Calculated properties

Formula; Space group; Case; Theory; Remark; Calculated E_g^dir [eV]; experiment
ordered Ge0.2Si0.8C; P3m1; on the lattice of SnSi4C5; DFT-r2SCAN; -; 3.265; -
ZnGaAlO4; Imma; +2.4% biaxial strain in the (001) plane; PBE+D3(BJ); -; 3.094; -
ordered Ge0.5Si0.5O2; Pmn2_1; -; PBE0@PBE; -; 5.626; -
AlBN2; Pmm2; at 3 GPa; PBE0; doubtful: the step to a band edge, which was taken from another method's bands, may not hold here; 5.046; -
BaPbZr2O6; P4/mmm; -; DFT (LDA); -; 3.504; -
K2CuBiBr6; Fm-3m; at 1 GPa; WC; -; 1.508; -
Ga3PAsSb; Imm2; -; B3LYP; -; 1.106; -
HfZrGe2O8; I-4; -; HSE06@PBE; -; 6.034; -
MgZnO2; P3m1; at 16 GPa; HSE06@PBE; -; 4.240; MgZnO2 (alloy, P63mc): band gap = 4.5 eV (film)
SnSc2Te4; -; sheet; DFT-r2SCAN; -; 1.132; -
LuScGa2O6; P-3m1; -; DFT-HSE06; -; 4.760; -
tungstic oxide; Pm-3m; -1.5% uniaxial strain along [110]; GW (G0W0 from PBE); -; 2.162; unstrained WO3 (P21/c): smallest direct gap = 3.5 eV (direct optical gap, photoelectrochemical)